First-principles data

Task: estimate the HSE06 hybrid DFT result for ScBiO4 (scandium bismuth oxide) (space group Cmmm, no. 65) (at p = 6 GPa).
Answer: theoretical Eg^dir 2.145 eV and hole conductivity effective mass (directional harmonic mean) 1.536 m_e

Q: What does HSE06+D3(BJ) give for GeS (space group Imma, no. 74) (at p = 6 GPa)?
A: The theoretical Eg^dir is 1.013 eV.
As measured, GeS (Pnma) at ambient pressure has a smallest direct gap of 1.6 eV (single crystal, room-temperature absorption).

Q: What does DFT (PBEsol) give for CuScF4 (copper scandium fluoride) (space group P-43m, no. 215) (at p = 4 GPa)?
A: The theoretical Eg^dir is 1.470 eV.

Q: What does HSE06 hybrid DFT give for Sr3SnH2 (strontium tin hydride) (space group Cmcm, no. 63)?
A: The theoretical Eg^dir is 0.571 eV.

Q: What does r²SCAN-L give for Cs2KYBr6 (cesium potassium yttrium bromide) (space group Fm-3m, no. 225) (under biaxial strain of +2.4% in the (001) plane)?
A: The theoretical Eg^dir is 4.560 eV.

Q: What does DFT-LDA give for wurtzite ZnTe (uniaxially strained by +2% along [11-20])?
A: The theoretical Eg^dir is 1.251 eV.
Experiment gives ZnTe (P63mc) a band gap of 2.3 eV (nanostructure, micro-photoluminescence of single nanowires at room temperature).

Q: What does rVV10 give for TiMo2S3Se3 (space group Cm, no. 8) (remark: doubtful: the gap is so narrow that the bands may be crossed or inverted)?
A: The theoretical Eg^dir is 0.193 eV.

Q: What does DD-r²SCANH give for CsUO3Br (space group P21/m, no. 11) (uniaxial [010] strain of +3%, laterally clamped)?
A: The theoretical Eg^dir is 4.953 eV.